Calculated properties

Q: What does PBE0 give for ScIn₃O₆ in R3 (-0.8% isotropic strain within the (0001) plane)?
A: The calculated minimum vertical band gap is 4.389 eV.

Task: estimate the GW (G0W0@LDA) result for TiSiO₄ in I-4.
Answer: calculated minimum vertical band gap 7.511 eV

Task: estimate the GW (G0W0@PBEsol) result for ScAlO₃ in C2/c.
Answer: calculated minimum vertical band gap 6.433 eV

Q: What does GW (G0W0@PBE) give for cinnabar-type HgSe ((0001)-plane biaxial strain: +2.25%, cell clamped out of plane)?
A: The calculated minimum vertical band gap is 1.395 eV.
In the lab, unstrained HgSe (F-43m) shows a band gap of 0.0 eV (zero-gap material).

Task: estimate the DFT-PBE result for ScKO₂ in P6₃/mmc (at p = 1.5 GPa).
Answer: calculated minimum vertical band gap 1.283 eV

Q: What does r2SCANh give for SrZrO₂Se in P4/mmm?
A: The calculated minimum vertical band gap is 3.382 eV.

Task: estimate the B3LYP result for ordered Ge₀.₅Si₀.₅O₂ in P2₁ (-0.75% isotropic strain within the (001) plane).
Answer: calculated minimum vertical band gap 6.090 eV

Q: What does HSE06@PBE give for In4Ga4P5As3 in Cm (Cm order with 58% unlike pairs)?
A: The calculated minimum vertical band gap is 0.917 eV.

Task: estimate the HSE06@PBE result for Ag2PdBr4 in P4/mmm (on the lattice of K2PdBr4).
Answer: calculated minimum vertical band gap 2.224 eV

Q: What does r2SCAN+D4 give for alpha-As₂Te₃ in C2/m?
A: The calculated minimum vertical band gap is 0.663 eV.
In the lab, it shows a band gap of 1.0 eV (298 K).

Task: estimate the RPBE result for TiSiC₂ in R3m.
Answer: calculated minimum vertical band gap 1.430 eV

Q: What does PBE0@PBE give for LuTaO₄ in P-4m2?
A: The calculated minimum vertical band gap is 5.638 eV.

Task: estimate the GLLB-SC result for BaSrTi₂O₆ in Fm-3m (-0.75% isotropic strain within the (001) plane).
Answer: calculated minimum vertical band gap 3.812 eV
In the lab, BaSrTi2O6 (alloy, Pm-3m) shows a smallest direct gap of 3.96 eV (film, optical transmittance).

Task: estimate the HSE03 result for NaGe3P3 in Pmc21.
Answer: calculated minimum vertical band gap 1.869 eV

Task: estimate the HSE06@PBE result for Au6GaAlF12 in R-3m.
Answer: calculated minimum vertical band gap 1.060 eV

Task: estimate the r2SCAN+D4 result for ordered Na₀.₈Li₀.₂F in R-3m.
Answer: calculated minimum vertical band gap 7.442 eV

Q: What does DFT-HSE06 give for Mo₂SSe₂Te in P3m1?
A: The calculated minimum vertical band gap is 1.221 eV.

Task: estimate the DFT-PBE result for a 2D sheet of ZrSn₂S₆ (both in-plane lattice constants changed by +0.5%).
Answer: calculated minimum vertical band gap 1.266 eV

Task: estimate the DFT-HSE06 result for Ge3HfSn2O9 in P4mm (on the lattice of Ge3HfTi2O9).
Answer: calculated minimum vertical band gap 3.906 eV

Task: estimate the HSE06@PBE result for Li2BiNbO6 in R-3 (+1% biaxial strain in the (0001) plane).
Answer: calculated minimum vertical band gap 2.895 eV

Task: estimate the GLLB-SC result for ZnSiN₂ in P3m1 (-1% uniaxial deformation along [0001]).
Answer: calculated minimum vertical band gap 1.962 eV

Task: estimate the HSE06@PBE result for YInGa2Al2P6 in Cm.
Answer: calculated minimum vertical band gap 2.018 eV

Q: What does GFN1-xTB (tight binding) give for AlB₃N₃P in Imm2?
A: The calculated minimum vertical band gap is 1.770 eV.

Task: estimate the HSEsol result for KLaHf2O6 in Fm-3m.
Answer: calculated minimum vertical band gap 4.499 eV

Q: What does LAK give for ordered HfS₀.₂₅Se₁.₇₅ in Cm (-1.2% isotropic strain within the (100) plane)?
A: The calculated minimum vertical band gap is 0.685 eV.

Task: estimate the DFT-HSE06 result for AlNbO₄ in P-4m2 (cell parameters taken from ScNbO₄).
Answer: calculated minimum vertical band gap 2.995 eV

Q: What does DFT-PBE give for ordered In₀.₄Ga₀.₆As in C2 (-3.6% uniaxial deformation along [100]) (remark: doubtful: the gap is so narrow that the bands may be crossed or inverted)?
A: The calculated minimum vertical band gap is 0.030 eV.
In the lab, In0.4Ga0.6As (alloy, F-43m) shows a band gap of 0.9 eV (polycrystal, direct, n-type, extrapolated to 0 K, optical absorption).

Task: estimate the DFT-r2SCAN result for La₄ZrSi₂O₁₂ in R-3 (-2.4% isotropic strain within the (0001) plane).
Answer: calculated minimum vertical band gap 4.313 eV

Q: What does HSE06@PBE give for ordered CdS₀.₈Se₀.₂ in Imm2 (+2.4% uniaxial deformation along [001])?
A: The calculated minimum vertical band gap is 1.728 eV.

Task: estimate the PBE0@PBE result for CdZnSn₂O₆ in R3 ([11-20], [0001] shear strain component = +4.5%).
Answer: calculated minimum vertical band gap 3.451 eV

Task: estimate the rSCAN result for ordered Sn₀.₁Si₀.₄Ge₀.₅ in I-4.
Answer: calculated minimum vertical band gap 1.491 eV

Q: What does GW (G0W0@PBE) give for SiGe in Pmma (+3.6% shear strain between [010] and [100])?
A: The calculated minimum vertical band gap is 0.947 eV.